Computed values

At the GGA-PBEsol level, CoRh2 in C2/m shows a near-Fermi-level density of states (DOS, window half-width ≈ 0.4 eV) of 1.440 states/eV per atom, a spin polarization ratio near the Fermi energy of 4.55 % and a maximum local spin moment of 1.675 μ_B.

According to PET-OMAD-S (machine-learned potential), HgMg2Te3 in Imm2 has an enthalpy of formation of -0.58 eV/atom.

At the r²SCAN level, Pt8Sn in I4/mmm shows a volume of 15.7 Å^3/atom.

At the r2SCAN+D3(BJ) level, C10H34N4Na2O22P4 in P-1 (remark: doubtful) shows a lattice parameter a of 6.548 angstrom. In experiments on it, a = 6.666, b = 6.676, c = 15.571 Å (193 K, X-ray diffraction, on the paper's own axes).

At the r2SCAN+rVV10 level, MoSe3Te3W2 in P3m1 shows an enthalpy of formation of -0.16 eV/atom.

According to evGW0@r2SCAN, BaSrLaNbO6 in Cm has a calculated minimum direct band gap of 5.214 eV and a median optical transition energy of 9.832 eV.

At the r²SCAN level, CsKO4Os in I-4 (remark: without LO-TO splitting) shows a highest Γ-point phonon frequency of 890 1/cm.

According to rev-vdW-DF2, S2SeTeTi2 in Cm has a volume of 21.7 Å^3/atom.

At the GGA-PBEsol level, LaO8Ta2Y in P2 shows a volume of 12.8 Å^3/atom.

At the optB88-vdW level, chromium diboride (CrB2) in R-3m (ε_biax = -1.2% in the (10-10) plane) shows a calculated band gap of 0.00 eV. Experimentally, unstrained CrB2 (P6/mmm) has a band gap of 0 eV (a metal, no gap).

At the HSEsol level, Nb2PtV in P4_2/mmc (AFM, alternating (100) planes) shows a calculated band gap of 0.00 eV.

At the HSE level, Au3SbSr4 in I4/mmm (ε_biax = -2% in the (001) plane) shows a volume of 28.9 Å^3/atom.

At the optPBE-vdW level, Ag2PdSn4 in C2/m shows an enthalpy of formation of -0.11 eV/atom.

According to LDA, OSc2 in I4_1/amd has a calculated band gap of 0.00 eV.

According to PET-MAD-S 1.6 (machine-learned potential), In2Cu3SnSb3 in Cm (-1.5% uniaxial strain along [010]) has a volume of 22.3 Å^3/atom.

According to GGA-PBEsol, B4P3As in P3m1 has a volume of 12.1 Å^3/atom.

According to LDA, C6H8Br2N2Ni in P2/c (remark: doubtful) has a m_h* (harmonic average over directions) of 2.799 m_0.

At the rMS-RPBEl level, Cl6HgMnNa2 in R3 shows a volume of 25.9 Å^3/atom.

At the HSE06+D3(BJ) level, As2C2F12N2Te4 in P2_1/c (at p = 2 GPa) (remark: without LO-TO splitting) shows a highest Γ-point phonon frequency of 2462 1/cm.

According to GGA-PBEsol, AlCo2Sn in I4/mmm has a volume of 13.1 Å^3/atom.

At the PET-MAD-S 1.6+D3(BJ) (machine-learned potential) level, Br6InSc in Fm-3m (remark: without LO-TO splitting) shows a highest Γ-point phonon frequency of 224 1/cm.

At the GGA-PBEsol level, LiTe2Yb in R-3m shows a wavenumber of the lowest-lying optical phonon at the Brillouin zone centre (negative if imaginary) of 95.33 1/cm, a ⟨ε_∞⟩ of 9.055, a static refractive index n(0) averaged over directions of 3.009 and an optical anisotropy Δn (n_e − n_o) of -0.333.

According to MS2, Ga2Se2Te in I4_1md (ε_biax = -0.5% in the (100) plane) (remark: doubtful) has an electron band mass of 0.40 m_0.

At the WC level, CMo2PrSi2 in P4/mmm shows a near-Fermi-level density of states (DOS, window half-width ≈ 0.2 eV) of 0.524 states/eV per atom.